Na2Ti2Sb2O [I4/mmm], -2.4% biaxial strain in the (001) plane by GGA-PBE → a-axis length 4.048 Å, unit-cell parameter c 17.33 Å, density ρ 4.690 g/cm3, average nearest-neighbor distance ⟨dNN⟩ 2.578 Å, shortest bond length from Sb to its first coordination sphere 2.896 Å, longest center-to-vertex distance in the Sb coordination polyhedron 3.533 Å [expt.: unstrained Na2Ti2Sb2O (anti-K2NiF4 type, I4/mmm): a = 4.16, c = 16.558 Å (150 K, powder neutron diffraction)]
rock-salt AgBr [Fm-3m] by HSE06@PBE → computed smallest direct gap 3.602 eV [expt.: AgBr (phase not stated): smallest direct gap = 4.44 eV (4.2 K, exciton peak plus binding energy, optical absorption)]
W2S3Se [P-6m2], P-6m2 order with 15% unlike pairs by DFT-LDA (remark: doubtful: it includes the strain energy of another functional's geometry) → total energy with respect to the P3m1-ordered phase 2.172 meV atom⁻¹
cubic barium metatitanate [Pm-3m], +0.75% biaxial strain in the (110) plane by GGA-PBEsol → energy relative to the unstrained structure 1.503 meV atom⁻¹, average in-plane normal stress (+ tensile, − compressive) 2.765 GPa
MoWN2 [P-3m1] by GGA-PBEsol → density of states within about 0.2 eV of the Fermi energy 0.433 states/eV per atom, average vF 7.424 10⁵ m/s
Ni3Fe [I4/mmm] by WC → density of states within about 0.2 eV of the Fermi energy 1.020 states/eV per atom, average vF 2.352 10⁵ m/s, spin polarisation of the electronic states near the Fermi level -67.93 %, maximum local spin moment 2.832 μ_B [expt.: Ni3Fe (Pm-3m): ordered moment = 2.97 μB (for Fe, neutron diffraction)]
ZrSiTe (zirconium silicon telluride) [P4/nmm], -3% uniaxial strain along [110], other dimensions held by r²SCAN+rVV10 (remark: doubtful: it relaxed to a cell whose proportions differ from the given one's by over 8%) → energy relative to the unstrained structure 12.92 meV atom⁻¹, tension-positive uniaxial stress -6.524 GPa
MoNbN2 [P63/mmc], +3% biaxial strain in the (0001) plane, other dimensions held by GGA-PBE → density of states within about 0.2 eV of the Fermi energy 0.379 states/eV per atom, energy relative to the unstrained structure 41.69 meV atom⁻¹, average in-plane normal stress (+ tensile, − compressive) 19.79 GPa
Pt4GeSi3 [Cmc21], -1% biaxial strain in the (001) plane by GGA-PBEsol → mean atomic volume 15.1 Å^3/atom
Fe2CoNiB4 [Pm], +5.4% shear strain between [001] and [010] by GGA-PBEsol → average nearest-neighbor distance ⟨dNN⟩ 1.925 Å, shortest bond length from B to its first coordination sphere 1.765 Å, longest center-to-vertex distance in the B coordination polyhedron 1.855 Å
L11 PtPd [R-3m] by r²SCAN → density of states within about 0.2 eV of the Fermi energy 1.712 states/eV per atom, average vF 3.651 10⁵ m/s
Ag3Cu3Sn2 [Pm], +1.5% shear strain between [010] and [100] by SevenNet-0 (machine-learned potential) → energy relative to the unstrained structure 0.169 meV atom⁻¹, shear stress 0.215 GPa